When InAuP2 [P-4m2, #115] is calculated with GGA-PBE, the DOS near E_F (about ±0.2 eV) is 0.230 states/eV per atom, the average band velocity magnitude at E_F is 6.100 10⁵ m/s, the Voigt–Reuss–Hill shear modulus is 22.79 GPa, the E_VRH is 60.97 GPa, the second-order elastic constant C11 is 159.8 GPa and the second-order elastic constant C12 is 47.24 GPa. When Sr2ZrTiO6 [Fm-3m] is calculated with rigid-ion Morse (force field) (remark: without LO-TO splitting), the ω_max(Γ) is 927 1/cm. When Cd6SSe5 [C2/m, #12] is calculated with PET-OMat-S (machine-learned potential), the ΔH_f is -0.48 eV atom⁻¹. We ran GGA-PBEsol on a sheet of TaTe2 and found that its lowest q = 0 optical phonon frequency ν_opt (minus sign if imaginary) is 108.8 1/cm. When α-cristobalite silicon dioxide is calculated with revTPSS, the atomic volume is 15.4 Å3/atom. Experimentally, it has a volume of 14.11 Å³/atom (10 K, diffraction). When Ta6AsP5 [P-62m, #189] is calculated with GGA-PBEsol, the atomic volume is 15.7 Å3/atom. When SbGaN2 [P-4m2] is calculated with SevenNet-l3i5 (machine-learned potential) (remark: without LO-TO splitting), the ω_max(Γ) is 559 1/cm. When AlYO3 [P3m1, #156] (-1% biaxial strain in the (0001) plane) is calculated with PET-OMat-S (machine-learned potential), the atomic volume is 12.6 Å3/atom. In the lab, unstrained AlYO3 (P63/mmc) shows a volume of 12.34 Å³/atom (diffraction). When YGaN2 [P3m1] is calculated with DFT-LDA (remark: doubtful: it includes the strain energy of another functional's geometry), the ΔH_f is -1.09 eV atom⁻¹. When K3As5O9 [P31m, #157] is calculated with GGA-PBEsol, the ρ_calc is 3.110 g cm⁻³, the avg. NN distance r_NN is 1.914 angstrom, the unit cell dimension a is 8.286 angstrom, the length of lattice vector c is 5.711 angstrom and the ⟨d⟩ from the K site to its 7 NNs is 2.988 angstrom. When Al3Ga3P2As4 [Cm] is calculated with GGA-PBEsol, the electron band mass is 0.09 m_e. When ordered HgSe0.5Te0.5 [P-4m2, #115] (+5.4% shear strain between [110] and [001]) is calculated with GGA-PBEsol, the lowest q = 0 optical phonon frequency ν_opt (minus sign if imaginary) is 16.72 1/cm. We ran GGA-PBEsol on Ga6P3As2Sb [Cm, #8] and found that its atomic volume is 22.2 Å3/atom. When InSc2AlO6 [R3] is calculated with HSE06 hybrid DFT, the calculated lowest direct band-gap energy E_dir is 5.530 eV. When ordered Sn0.25Si0.75O2 [C2/m, #12] is calculated with GGA-PBE, the atomic volume is 9.1 Å3/atom. We ran GGA-PBEsol on KFeSe2 [C2/c, #15] (-0.75% biaxial strain in the (001) plane) and found that its unit cell dimension a is 7.063 angstrom, its b lattice parameter is 11.43 angstrom, its length of lattice vector c is 5.434 angstrom, its ρ_calc is 4.149 g cm⁻³, its avg. NN distance r_NN is 2.564 angstrom and its minimum distance from Se to its nearest neighbors is 2.308 angstrom. When CaPbTi2O6 [Amm2] is calculated with GGA-PBE, the energy difference ΔE with respect to the I4mm phase is -19.85 meV per atom. We ran r²SCAN+D3(BJ) on ordered WS0.5Se1.5 [C2/m, #12] (+1% biaxial strain in the (100) plane) and found that its atomic volume is 20.2 Å3/atom. When ordered CdS0.25Se0.5Te0.25 [P3m1, #156] (-0.5% biaxial strain in the (0001) plane) is calculated with GGA-PBE, the atomic volume is 29.9 Å3/atom. We ran PET-OMAD-S+D3(BJ) (machine-learned potential) on MgZnSe2 [P3m1] and found that its lowest q = 0 optical phonon frequency ν_opt (minus sign if imaginary) is 42.38 1/cm. When Li7Co3Mn2O12 [C2/m] is calculated with PBE+U, the atomic volume is 8.3 Å3/atom. We ran PET-OMAD-S (machine-learned potential) on L12 NbZn3 [Pm-3m] and found that its longitudinal acoustic velocity (polycrystalline average) is 5.261 km s⁻¹, its polycrystalline transverse sound velocity is 2.932 km s⁻¹ and its θ_D from elastic constants is 397.9 K. When K2W3O9 [P-3m1, #164] (-1.5% uniaxial strain along [11-20]) is calculated with MACE-MPA-0 (machine-learned potential), the strain energy is 1.839 meV per atom and the σ_uniaxial (tensile > 0) is -2.930 GPa. We ran WC on GaAlSb2 [P-4m2] and found that its lowest q = 0 optical phonon frequency ν_opt (minus sign if imaginary) is 55.51 1/cm. We ran GFN1-xTB (tight binding) on ordered Ge1.5Si0.5C [P3m1, #156] (at 8 GPa) and found that its atomic volume is 16.1 Å3/atom. When cubic strontium titanium oxide (-1.6% uniaxial strain along [111]) is calculated with GGA-PBEsol, the unit cell dimension a is 3.886 angstrom, the ρ_calc is 5.195 g cm⁻³, the avg. NN distance r_NN is 2.100 angstrom, the minimum distance from O to its nearest neighbors is 1.943 angstrom, the d_max from O to its first coordination shell is 1.943 angstrom and the mean transverse strain ε_trans is 0.402 %. As measured, unstrained SrTiO3 (cubic perovskite, Pm-3m) has a = 3.904 Å (300 K, X-ray diffraction). As measured, unstrained SrTiO3 (cubic, Pm-3m) has a density of 5.11 g/cm³. We ran r²SCAN+D3(BJ) on PtTe [R-3m, #166] and found that its atomic volume is 22.8 Å3/atom. Experiment gives PtTe (R-3m) a volume of 22.65 Å³/atom (diffraction). We ran HSE06@PBE on Al2BN3 [P63mc, #186] and found that its calculated bandgap is 5.71 eV. When a two-dimensional crystal of MoTeSe is calculated with r²SCAN+rVV10, the CBM depth below vacuum is 3.92 eV. We ran GGA-PBE on ZnMnTe2 [Pmmm, #47] (+2.25% biaxial strain in the (010) plane, other dimensions held) and found that its total magnetic moment per atom is 0.00 Bohr magnetons per atom. When copper indium selenide [Pmn21, #31] is calculated with GGA-PBE, the energy relative to the I-42d ordering is 46.80 meV per atom. When magnesium metatitanate [Pm-3m, #221] is calculated with LDA (VWN) (remark: doubtful), the direction-averaged hole mass m_h (harmonic mean) is 1.519 m_e.